First-principles data

formula & space group & system & method & remark & result & expt. \\
\hline
Al$_3$PAsSb & Imm2 & (010) slab, slab thickness = 8.2 Å & GGA-PBEsol & - & electron affinity 4.3 eV & - \\
ZrWN$_2$ & P$\bar{6}$m2 & neutral $\mathrm{V_{W}}$ defect, 32-atom supercell, elemental reference states & GGA-PBEsol & - & formation energy -1.0 eV & - \\
InGaN$_2$ & P3m1 & neutral $\mathrm{V_{In}}$ defect (site 2 of 3), 36-atom supercell & GGA-PBEsol & - & net spin moment of the cell 3 μB; largest spin moment on one atom 0.481 μB & - \\
L12 Fe$_3$Ni & Pm$\bar{3}$m & (111) slab, slab thickness = 8.0 Å & GGA-PBE & - & density of states within about 0.2 eV of the Fermi level 1.218 states/eV per atom; spin polarisation near the Fermi level -25.26 %; largest spin moment on one atom 2.625 μB & - \\
NaLiMo$_2$O$_6$ & R32 & - & PET-MAD-S 1.6 (machine-learned potential) & doubtful: the cell and its end members may not have kept one structure & energy of mixing from NaMoO3 and LiMoO3 in the R-3c structure 19.55 meV/atom & - \\
hexagonal GaS & - & isolated sheet, thickness 1 layer & HSE06@PBE & - & theoretical band gap 3.3 eV & GaS (2H hexagonal, P63/mmc): band gap 2.7 eV (few layers, 5 layers, spectroscopic imaging ellipsometry) \\
Hf2Zr2N3 & R3m & Bi substituting for Hf (6-fold site), 1 in 8 & GGA-PBEsol & doubtful: the average over energy may be far from the value at the Fermi level itself, and can even change the other way & density of states within about 0.4 eV of the Fermi level 0.438 states/eV per atom & - \\
SnGeO$_4$ & Pnc2 & neutral $\mathrm{V_{Ge}}$ defect, 24-atom supercell & HSE & - & theoretical gap between filled and empty levels 1.911 eV; net spin moment of the cell 4 μB; largest spin moment on one atom 0.719 μB & - \\
Ga$_2$PAs & C2/m & - & GLLB-SC & - & theoretical band gap 0.9 eV & Ga2PAs (alloy, F-43m): band gap 2.0 eV (300 K) \\
CdZn5 & P-6m2 & neutral Cd vacancy, 24-atom cell & GGA-PBE & - & density of states within about 0.4 eV of the Fermi level 0.293 states/eV per atom & - \\
Hf$_2$CN & P4/mmm & (110) slab, slab thickness = 9.1 Å & GGA-PBE & - & work function 2.5 eV & - \\
BaSrZnTeO$_6$ & F$\bar{4}$3m & - & PBEsol+U & - & mean electron effective mass 0.22 m_e & - \\
hexagonal GeO$_2$ & - & (0001) slab, slab thickness = 5.8 Å & rev-vdW-DF2 & - & theoretical smallest direct gap 1.976 eV & bulk GeO2 (hexagonal, quartz type, P3121): band gap 6.6 eV \\
In$_4$ScAlAs$_5$N & P3m1 & - & GGA-PBEsol & - & volume 25 Å³/atom & - \\
CsBi2 & Fd-3m & Ge substituting for Bi, 1 in 16 & PET-OMAD-S (machine-learned potential) & - & substitution energy 0.8 eV & - \\
Ga$_3$AlO$_6$ & Cm & neutral $\mathrm{V_{Ga}}$ defect (site 3 of 3), 30-atom supercell & GGA-PBEsol & - & net spin moment of the cell 3 μB; largest spin moment on one atom 0.590 μB & - \\
Cs3Ba & Fm-3m & - & GGA-PBEsol & - & bulk modulus 3 GPa & - \\
Hf$_3$ZrS$_8$ & P$\bar{3}$m1 & neutral $\mathrm{V_{S}}$ defect (site 2 of 4), 36-atom supercell, elemental reference states & r²SCAN & doubtful: it includes the strain energy of another functional's geometry & formation energy 4.3 eV & - \\
GeSi$_3$C$_3$Sn & P3m1 & - & r²SCAN & - & density of states within about 0.4 eV of the Fermi level 0.096 states/eV per atom & - \\
In$_5$GaN$_6$ & P3m1 & neutral $\mathrm{V_{N}}$ defect (site 6 of 6), 36-atom supercell & LDA & - & theoretical widest gap near the Fermi level 0.334 eV; theoretical gap between filled and empty levels 0.000 eV & - \\
TiSiCO6 & P2 & - & PBEsol+U & doubtful & hole mass (harmonic mean over directions) 1.961 m_e & - \\
W$_2$Mo$_3$S$_3$Se$_7$ & Cm & - & rVV10 & - & volume 21 Å³/atom & - \\
In$_3$Ga$_2$P$_5$ & I$\bar{4}$m2 & - & r²SCAN+rVV10 & - & mean electron effective mass 0.11 m_e & - \\
Pd$_2$In$_3$ & P$\bar{3}$m1 & (10$\bar{1}$0) slab, slab thickness = 12.0 Å & GGA-PBE & - & surface energy 1.0 J/m2 & - \\